Computed values

Formula & Symmetry & System & Method & Result & experiment \\
\hline
Si3C & P-3m1 & - & DFT (LDA) & density 2.502 g/cm³; mean distance to the nearest neighbour 2.066 Å; lattice constant a 3.551 Å; lattice constant c 11.70 Å; mean distance from the Si site to its first shell of neighbours 2.231 Å & - \\
TeCrO6 & Amm2 & - & r2SCAN+rVV10 & density 4.446 g/cm³; mean distance to the nearest neighbour 1.754 Å; lattice constant a 7.097 Å; lattice constant b 5.372 Å; lattice constant c 5.400 Å; mean distance from the Te site to its 6 nearest neighbours 1.896 Å & - \\
PdIrRe6 & P-6m2 & - & DFT (PBE) & density 19.85 g/cm³; mean distance to the nearest neighbour 2.698 Å; lattice constant a 5.567 Å; lattice constant c 4.412 Å; mean distance from the Re site to its 12 nearest neighbours 2.751 Å & - \\
CsAsI4 & Cmmm & - & DFT (r2SCAN) & density 3.932 g/cm³; mean distance to the nearest neighbour 3.017 Å; lattice constant a 11.70 Å; lattice constant b 11.80 Å; lattice constant c 4.379 Å; mean distance from the As site to its 6 nearest neighbours 2.901 Å & - \\
PrN & Fm-3m & (001) biaxial strain, ε = +1% & DFT (PBEsol) & density 8.244 g/cm³; mean distance to the nearest neighbour 2.471 Å; shortest distance from Pr to its first shell of neighbours 2.471 Å; longest distance from Pr to its first shell of neighbours 2.512 Å; strain normal to the (001) plane -0.651 % & unstrained PrN (Fm-3m): density = 7.465 g/cm³ (X-ray) \\
ZnAg2SiS4 & P-3m1 & - & PBE+D3(BJ) & density 4.825 g/cm³; mean distance to the nearest neighbour 2.345 Å; lattice constant a 3.443 Å; lattice constant c 14.67 Å; mean distance from the S site to its first shell of neighbours 2.378 Å & ZnAg2SiS4 (monoclinic, Pc): density = 4.366 g/cm³ (calculated from X-ray cell) \\
Rh2AuAg & P2/m & - & DFT (PBEsol) & density 14.07 g/cm³; mean distance to the nearest neighbour 2.758 Å; lattice constant a 4.792 Å; lattice constant b 2.758 Å; lattice constant c 4.835 Å; β of the conventional cell 109.5 ° & - \\
Mg4Ag3Au & Im-3m & -2.25% biaxial strain in the (001) plane & DFT (r2SCAN) & density 7.279 g/cm³; mean distance to the nearest neighbour 2.841 Å; shortest distance from Mg to its first shell of neighbours 2.841 Å; longest distance from Mg to its first shell of neighbours 2.841 Å; strain normal to the (001) plane 3.346 % & - \\
PdCoOTe & R3m & - & DFT (PBEsol) & density 8.197 g/cm³; mean distance to the nearest neighbour 2.104 Å; lattice constant a 3.173 Å; lattice constant c 21.53 Å & - \\
Bi2LuO4Cl & P4/mmm & - & DFT (PBEsol) & density 8.955 g/cm³; mean distance to the nearest neighbour 2.371 Å; lattice constant a 3.817 Å; lattice constant c 8.810 Å; mean distance from the Lu site to its 8 nearest neighbours 2.330 Å & a = 3.823, c = 8.856 Å (diffraction) \\
InS & Pnma & - & DFT (PBEsol) & density 5.342 g/cm³; mean distance to the nearest neighbour 2.573 Å; lattice constant a 9.184 Å; lattice constant b 3.786 Å; lattice constant c 5.252 Å; shortest distance from In to another atom 2.573 Å & a = 10.642, b = 3.94, c = 4.442 Å (diffraction, on the paper's own axes); InS (orthorhombic, Pnnm): density = 5.2 g/cm³ (298 K) \\
NbZrHfN3 & P-3m1 & P-3m1-type order, 33% pairs of dissimilar atoms & DFT (PBE) & density 9.695 g/cm³; mean distance to the nearest neighbour 2.248 Å; lattice constant a 3.199 Å; lattice constant c 15.64 Å & - \\